Simulation summary

Crystal & Symmetry & Case & Theory & Remark & Atomic volume [Å³ per atom] & measured \\
\hline
Hf$_{3}$Zr$_{6}$Ti$_{3}$Fe$_{2}$Se$_{4}$ & P31m, trigonal & - & CHGNet 0.3.0 (machine-learned potential) & - & 18.6 & - \\
NiAgRh$_{5}$ & R3m, rhombohedral & - & PET-OMat-S (machine-learned potential) & - & 14.1 & - \\
Hf$_{3}$SnSe$_{7}$Te & P3m1, trigonal & +0.8% biaxial strain in the (0001) plane & r2SCAN+rVV10 & - & 26.6 & - \\
Bi$_{3}$RuFe$_{2}$O$_{9}$ & C2/m, monoclinic & - & PET-OMat-S (machine-learned potential) & - & 12.9 & - \\
cadmium sulfide & R3m, rhombohedral & at 3 GPa & PET-MAD-S 1.6 (machine-learned potential) & - & 24.2 & CdS (F-43m) at ambient pressure: volume 24.81 Å³/atom (diffraction) \\
Ir$_{7}$Pt & Fmm2, orthorhombic & +1.5% uniaxial strain along [001] & GFN1-xTB (tight binding) & - & 15.9 & - \\
LaYTa2O8 & P2 & - & HSE06 & - & 13.0 & - \\
Mg$_{3}$Se$_{2}$S & Pm, monoclinic & - & r²SCAN & - & 24.9 & - \\
Co$_{2}$Pt$_{2}$Ni$_{3}$ & C2/m, monoclinic & - & r²SCAN & - & 12.2 & - \\
Cu$_{2}$GaAlS$_{4}$ & C2, monoclinic & - & GGA-PBEsol & doubtful: it relaxed to a cell whose proportions differ from the given one's by over 8% & 18.1 & - \\
SnW3S3Se5 & P3m1 & - & rev-vdW-DF2 & - & 20.7 & - \\
Ba$_{3}$SiO & Imma, orthorhombic & - & SG4 & - & 29.5 & - \\
Rb2BaZn2S4 & P1 & - & PET-MAD-S 1.6 (machine-learned potential) & - & 29.1 & - \\
BaPbMnO$_{4}$ & I4mm, tetragonal & - & GGA-PBEsol & doubtful: it relaxed to a cell whose proportions differ from the given one's by over 8% & 13.7 & - \\
SnSSe & Pbcm, orthorhombic & - & PBEsol+D3(BJ) & - & 27.2 & - \\
HfSnPtS$_{6}$ & P$\bar{3}$1c, trigonal & - & r2SCAN+rVV10 & - & 22.1 & - \\
Cr5Au3 & P4/mmm & - & MACE-MPA-0 (machine-learned potential) & - & 15.8 & - \\
ordered MgS$_{0.125}$Se$_{0.875}$ & P3m1, trigonal & - & PET-OMat-S (machine-learned potential) & - & 26.4 & - \\
LiCdInTe$_{2}$Se & Cm, monoclinic & - & PET-OMAD-S (machine-learned potential) & - & 30.5 & - \\
SrCaMg4O6 & C2/m & +0.5% biaxial strain in the (001) plane & rigid-ion Morse (force field) & - & 12.0 & - \\
TaRhAuZn & I$\bar{4}$m2, tetragonal & - & GGA-PBEsol & - & 15.1 & - \\
C6H8N3O5Re & P-1 & at 6 GPa & r2SCAN+D3(BJ) & - & 8.3 & C6H8N3O5Re (P-1) at ambient pressure: volume 10.56 Å³/atom (292 K, diffraction) \\
InAl$_{4}$P$_{4}$Sb & R3m, rhombohedral & +1% biaxial strain in the (0001) plane & GGA-PBEsol & - & 23.3 & - \\
NiAl$_{2}$S$_{4}$ & C2/m, monoclinic & - & HISS & - & 16.6 & - \\